According to HSE06+D4, CuAlSSe [R3m, no. 160] has a calculated E_g (direct) of 1.175 eV.
At the PBE level, NaCuO [I4/mmm, no. 139] (biaxial ε_∥ = +1%, (001) plane) shows a calculated E_g (direct) of 1.443 eV.
At the PBE level, InGa3Al2N6 [Cm, no. 8] shows a calculated E_g (direct) of 1.680 eV.
According to PBE, scandium oxide [R-3c, no. 167] has a calculated E_g (direct) of 4.441 eV. Experiment gives Sc2O3 (Ia-3) a band gap of 6.0 eV (approximate).
According to PBEsol, Sr2SnTiO6 [P4/mmm, no. 123] has a calculated E_g (direct) of 2.288 eV.
According to optB86b-vdW, niobium oxide diiodide [C2, no. 5] (-3% strain along the [001] axis, no transverse cell relaxation) has a calculated E_g (direct) of 0.833 eV.
According to LDA, TaVO5 [I4mm] (remark: doubtful: the gap is so narrow that the bands may be crossed or inverted) has a calculated E_g (direct) of 0.077 eV.
At the PBEsol level, Mg3Zn5O8 [P3m1, no. 156] (shear strain of +3% between the [11-20] and [0001] directions) shows a calculated E_g (direct) of 1.264 eV.
According to BLYP, LaOF [F-43m] has a calculated E_g (direct) of 4.644 eV.
According to WC, Ta3VO10 [Pm, no. 6] (at p = 6 GPa) has a calculated E_g (direct) of 1.805 eV.
At the RPBE level, Al2SiO5 [C2/c, no. 15] shows a calculated E_g (direct) of 5.974 eV. Measurements on Al2SiO5 (Pnma) find a band gap of 9.1 eV (single crystal, XPS valence edge plus core-level electron energy loss onset).
According to PBEsol, gallium(III) sulfide [R-3c, no. 167] has a calculated E_g (direct) of 0.706 eV. In experiments on Ga2S3 (monoclinic, Cc), the band gap is 3.05 eV (single crystal, 300 K, thermoreflectance).